First-principles data

compound & symmetry & system & experiment & method & remark & result \\
\hline
defect chalcopyrite mercury thiogallate & - & - & band gap 2.84 eV & HSE06@PBE & - & theoretical width of the largest electronic gap close to EF 2.621 eV; theoretical gap between the highest occupied and lowest unoccupied levels 2.621 eV \\
monoclinic In₄Ga₂AlP₇ & Cm, no. 8 & neutral interstitial In, 42 atoms per supercell & - & hybrid DFT (HSE06) & - & theoretical width of the largest electronic gap close to EF 0.880 eV; theoretical gap between the highest occupied and lowest unoccupied levels 0.000 eV \\
SrRhO6I & P312 & - & - & DFT-PBEsol & - & theoretical width of the largest electronic gap close to EF 1.261 eV; theoretical gap between the highest occupied and lowest unoccupied levels 1.261 eV \\
cubic NaLi₂Sb & Fm3̄m, no. 225 & - & - & DFT-PBEsol & - & theoretical width of the largest electronic gap close to EF 0.677 eV; theoretical gap between the highest occupied and lowest unoccupied levels 0.677 eV \\
magnesium aluminate spinel & Fd3̄m, no. 227 & Co on the Mg site, site fraction 1/8 & - & hybrid DFT (HSE06) & - & theoretical width of the largest electronic gap close to EF 5.547 eV; theoretical gap between the highest occupied and lowest unoccupied levels 5.547 eV; total magnetic moment per cell 3 μ_B; maximum spin magnetic moment on a single atom 2.589 μ_B \\
trigonal KNaTeBr₆ & P312, no. 149 & - & - & HISS & - & theoretical width of the largest electronic gap close to EF 3.573 eV; theoretical gap between the highest occupied and lowest unoccupied levels 3.573 eV \\
monoclinic Y₂ZrO₅ & C2/c, no. 15 & neutral vacant Zr site, 32 atoms per supercell & - & hybrid DFT (HSE06) & doubtful: the cell, or its vacuum, may be too small for this result & theoretical width of the largest electronic gap close to EF 3.176 eV; theoretical gap between the highest occupied and lowest unoccupied levels 1.884 eV; total magnetic moment per cell 2 μ_B; maximum spin magnetic moment on a single atom 0.792 μ_B \\
monoclinic NaBiZr₂O₆ & C2/m, no. 12 & neutral interstitial Na, 30 atoms per supercell & - & HISS & - & theoretical width of the largest electronic gap close to EF 2.395 eV; theoretical gap between the highest occupied and lowest unoccupied levels 1.813 eV; total magnetic moment per cell 1 μ_B; maximum spin magnetic moment on a single atom 0.161 μ_B \\
tetragonal BaSrCu₂S₂F₂ & P4mm, no. 99 & neutral vacant S site (site 2 of 2), 32 atoms per supercell & - & RS-DDH & - & theoretical width of the largest electronic gap close to EF 2.742 eV; theoretical gap between the highest occupied and lowest unoccupied levels 2.742 eV \\
stannite Cu₂ZnSiTe₄ & I4̄2m, no. 121 & Au on the Si site, site fraction 1/4 & undoped Cu2ZnSiTe4 (tetragonal, I-42m): band gap 1.47 eV & hybrid DFT (HSE06) & - & theoretical width of the largest electronic gap close to EF 0.499 eV; theoretical gap between the highest occupied and lowest unoccupied levels 0.000 eV \\
triclinic In₅Al₂As₇ & P1, no. 1 & Fe on the Al site (site 2 of 2), site fraction 1/4 & - & r²SCAN+rVV10 & - & theoretical width of the largest electronic gap close to EF 0.355 eV; theoretical gap between the highest occupied and lowest unoccupied levels 0.355 eV \\
triclinic HgAl₂SeTe₃ & P1, no. 1 & neutral vacant Al site (site 1 of 2), 35 atoms per supercell & - & RS-DDH & - & theoretical width of the largest electronic gap close to EF 1.046 eV; theoretical gap between the highest occupied and lowest unoccupied levels 1.046 eV; total magnetic moment per cell 1 μ_B; maximum spin magnetic moment on a single atom 0.315 μ_B \\
orthorhombic RbKPtTe₂ & Imm2, no. 44 & Na on the Rb site, site fraction 1/8 & - & DFT (r2SCAN) & - & theoretical width of the largest electronic gap close to EF 0.967 eV; theoretical gap between the highest occupied and lowest unoccupied levels 0.967 eV \\
Ga2Al4AsSb5 & P3m1 & neutral Ga-on-Al antisite (site 3 of 4), 36-atom cell & - & r²SCANh & - & theoretical width of the largest electronic gap close to EF 0.838 eV; theoretical gap between the highest occupied and lowest unoccupied levels 0.838 eV \\
monoclinic Ga₆P₃As₂Sb & Cm, no. 8 & neutral vacant Ga site (site 5 of 6), 36 atoms per supercell & - & hybrid DFT (HSE06) & - & theoretical width of the largest electronic gap close to EF 0.940 eV; theoretical gap between the highest occupied and lowest unoccupied levels 0.000 eV \\
monoclinic Na₂ZnO₂ & P2₁/c, no. 14 & neutral interstitial O, 40 atoms per supercell & - & r²SCAN+rVV10 & - & theoretical width of the largest electronic gap close to EF 1.931 eV; theoretical gap between the highest occupied and lowest unoccupied levels 1.931 eV \\